Computed values

optB86b-vdW run on Rh2S3 (Pbcn) finished: volume = 16 Å³ per atom; vs expt.: volume 15.54 Å³/atom (diffraction)
r2SCAN+D4 run on gallium trichloride (GaCl₃) (C2/m) finished: volume = 29 Å³ per atom; vs expt.: volume 29.31 Å³/atom (diffraction)
r2SCAN+rVV10 run on gamma-copper(I) iodide (F4̄3m) finished: volume = 27 Å³ per atom; vs expt.: volume 29.08 Å³/atom (diffraction)
vdW-DF-cx run on SiI4 (Pa-3) finished: volume = 41 Å³ per atom; vs expt.: volume 42.98 Å³/atom (diffraction)
PET-OMATPES (a learned potential that was trained on r2SCAN), at its own relaxed structure and not DFT's run on AlB2-type manganese diboride finished: volume = 8 Å³ per atom; vs expt.: volume 7.92 Å³/atom (diffraction)
MS2 run on PrNi (Cmcm) finished: volume = 21 Å³ per atom; vs expt.: volume 22.06 Å³/atom (diffraction)
vdW-DF-cx run on dinickel boride (Ni₂B) (I4/mcm) finished: volume = 9 Å³ per atom; vs expt.: volume 8.82 Å³/atom (diffraction)
rVV10 run on Na₂CdSnS₄ (C2) finished: volume = 27 Å³ per atom
r2SCAN0 run on BaHgS₂ (Pmc2₁) finished: volume = 28 Å³ per atom; vs expt.: volume 27.86 Å³/atom (296 K, diffraction)
PBE0 run on orthorhombic chromium monoboride finished: volume = 8 Å³ per atom; vs expt.: volume 8.50 Å³/atom (diffraction)
OFR2 run on L12 TaRh₃ finished: volume = 14 Å³ per atom; vs expt.: volume 14.38 Å³/atom (diffraction)
vdW-DF2 run on Eu2ZnGe2OS6 (P-421m) finished: volume = 24 Å³ per atom
revPBE run on A15 Nb₃Au finished: volume = 18 Å³ per atom; vs expt.: volume 17.66 Å³/atom (diffraction)
r2SCAN run on MoPt2-type VPt₂ (Immm) finished: volume = 15 Å³ per atom; vs expt.: volume 14.39 Å³/atom (diffraction)
HSE06 run on CsCl-type ruthenium aluminide finished: volume = 13 Å³ per atom; vs expt.: volume 13.39 Å³/atom (diffraction)
r2SCANh run on δ-Er2S3 (P21/m) finished: volume = 23 Å³ per atom; vs expt.: volume 22.95 Å³/atom (diffraction)